Calculated properties

optB88-vdW//rev-vdW-DF2 predicts that NbP$_{2}$ (niobium diphosphide) [No. 12] (remark: not checked against measurements) has a formation enthalpy (from solid Nb and black phosphorus) of -0.71 eV/atom.
PBEsol on rescaled r2SCAN geometries predicts that HfN (hafnium nitride) [No. 225] has a formation enthalpy of -1.90 eV/atom. Measurements on it find a formation enthalpy of -88.2 kcal/mol (B1, 298 K).
optB88-vdW//rev-vdW-DF2 gives N1 Pd2 [No. 58] (remark: not checked against measurements; counts from a falsely ferromagnetic state of an element; has imaginary modes) a formation enthalpy of 0.58 eV/atom.
RPBE//rev-vdW-DF2 gives alpha-vanadium pentoxide [No. 59] (remark: not checked against measurements; has imaginary modes) a formation enthalpy of -2.15 eV/atom. As measured, it has a formation enthalpy of -1552.4 kJ/mol, or -2.2985 eV/atom.
rev-vdW-DF2 predicts that zinc-blende BP [F-43m] (remark: not checked against measurements) has a formation enthalpy (from α-boron and black phosphorus) of -0.45 eV/atom.
RPBE//rev-vdW-DF2 gives alpha-boron suboxide (remark: not checked against measurements) a formation enthalpy (from α-boron and O₂ gas) of -0.66 eV/atom.
rev-vdW-DF2 gives orthorhombic WO2 [Pnma] (remark: not checked against measurements) a formation enthalpy of -2.08 eV/atom. Experimentally, WO2 (P21/c) has a formation enthalpy of -570 kJ/mol (298 K).
PBEsol on rescaled r2SCAN geometries predicts that MoP (molybdenum phosphide) [No. 187] has a formation enthalpy of -0.76 eV/atom.
RPBE//rev-vdW-DF2 predicts that sigma-Ta2Al [P42/mnm] has a formation enthalpy of -0.25 eV/atom. In the lab, it shows a formation enthalpy of -34.2 kJ/mol (298 K, Knudsen effusion mass spectrometry).
r2SCAN+rVV10//rev-vdW-DF2 predicts that monoclinic Nb$_{6}$C$_{5}$ (remark: not checked against measurements) has a formation enthalpy of -0.72 eV/atom.
r2SCAN meta-GGA predicts that WC (tungsten carbide) [No. 187] has a formation enthalpy of -0.21 eV/atom. Measurements on it find a formation enthalpy of -41 kJ/mol (simple hexagonal metal sublattice, 298 K).
optB88-vdW//rev-vdW-DF2 gives Nb3I8 [R-3m] (remark: not checked against measurements; open d shells are described poorly without a U) a formation enthalpy (from solid Nb and I₂ gas) of -0.89 eV/atom.
optB88-vdW//rev-vdW-DF2 gives NiP (nickel monophosphide) [No. 61] (remark: not checked against measurements) a formation enthalpy (from solid Ni and black phosphorus) of -0.42 eV/atom.
RPBE//rev-vdW-DF2 gives beta-dimolybdenum nitride (remark: not checked against measurements; has imaginary modes) a formation enthalpy of -0.15 eV/atom. Experimentally, it has a formation enthalpy of -69.61 kJ/mol (powder, 298 K, combustion calorimetry).
r2SCAN+rVV10//rev-vdW-DF2 predicts that hexagonal palladium silicide (remark: counts from a falsely ferromagnetic state of an element) has a formation enthalpy of -0.69 eV/atom. In experiments on it, the formation enthalpy is -240 kJ/mol (298 K).
RPBE//rev-vdW-DF2 gives orthorhombic platinum hexafluoride (remark: not checked against measurements; open d shells are described poorly without a U) a formation enthalpy of -1.05 eV/atom.